First-principles data

| formula | space group | system | method | remark | result | measured |
|---|---|---|---|---|---|---|
| δ′-niobium(III) nitride | P6$_{3}$/mmc, No. 194 | biaxially strained by +2% in the (0001) plane | r²SCAN | - | resistivity at 300 K 19 μΩ cm | unstrained NbN (phase not stated): resistivity = 58 μΩ cm |
| body-centered cubic molybdenum | - | biaxially strained by -0.8% in the (001) plane | LDA | - | density of states within about 0.2 eV of the Fermi level 0.630 states/eV per atom; mean Fermi velocity 8.049 10⁵ m/s; Drude plasma energy (mean over directions) 9.001 eV; Drude plasma energy (in the basal plane) 9.004 eV; Drude plasma energy (along c) 8.994 eV; resistivity times mean free path, ρλ (mean over directions) 5.716 10⁻¹⁶ Ω m² | Mo (Im-3m): product of resistivity and mean free path = 6.2 10⁻¹⁶ Ω m² (film, 295 K, by Fuchs' model, Fuchs-Sondheimer fit of resistivity against thickness); unstrained Mo (Im-3m): plasma energy = 5.78 eV (from infrared Drude fit, optical), plasma energy = 7.5 eV |
| beta-cristobalite silicon(IV) oxide | I$\bar{4}$2d, No. 122 | biaxially strained by +0.75% in the (001) plane | GGA-PBEsol | - | bulk modulus 23 GPa | unstrained SiO2 (amorphous): bulk modulus = 36 GPa |
| zinc-blende carborundum | - | biaxially strained by +1.5% in the (110) plane | GFN1-xTB (tight binding) | - | calculated band gap 1.9 eV | unstrained SiC (3C, F-43m): band gap = 2.2 eV (bulk) |
| InGaN2 | R3m | +1% uniaxial strain along [0001], other dimensions held | revPBE | - | calculated smallest direct gap 0.225 eV | In0.5Ga0.5N (alloy, wurtzite, P63mc): band gap = 1.75 eV (film, 295 K, optical absorption) |
| Pt2In3 | P-3m1 | - | GGA-PBEsol | - | resistivity at 300 K 10 μΩ cm | - |
| Ca$_{3}$Ga$_{3}$Sn$_{2}$GeH$_{3}$ | R3, No. 146 | - | GGA-PBEsol | doubtful | mean electronic relative permittivity 18.18; long-wavelength refractive index (mean over directions) 4.264 | - |
| Na$_{2}$In$_{2}$SeS$_{3}$ | Cm, No. 8 | - | HSE06@PBE | - | calculated band gap 2.3 eV | NaInS1.5Se0.5 (alloy, R-3m): band gap = 2.89 eV (optical reflectance) |
| NiCuAl | P3m1, No. 156 | - | r²SCAN | - | lowest optical phonon at the zone centre (negative if imaginary) 109.3 cm⁻¹; resistivity from phonons at 300 K (in the basal plane) 8.874 μΩ cm; resistivity from phonons at 300 K (along c) 6.219 μΩ cm; electron-phonon coupling constant λ 0.227; electrons' mean free path at 300 K 11.91 nm | - |
| ScAg$_{2}$Al | Fm$\bar{3}$m, No. 225 | - | LAK | - | density of states within about 0.2 eV of the Fermi level 0.366 states/eV per atom; mean Fermi velocity 5.992 10⁵ m/s | - |
| Zn4SeTe3 | P-4m2 | - | GGA-PBEsol | - | density 5.665 g/cm³; mean distance to the nearest neighbour 2.568 Å; lattice constant a 4.226 Å; lattice constant c 11.87 Å; mean distance from the Zn site to its 4 nearest neighbours 2.583 Å | - |
| C15 CaIr$_{2}$ | Fd$\bar{3}$m, No. 227 | using the YIr$_{2}$ cell parameters | r²SCAN | - | density of states within about 0.2 eV of the Fermi level 0.895 states/eV per atom | - |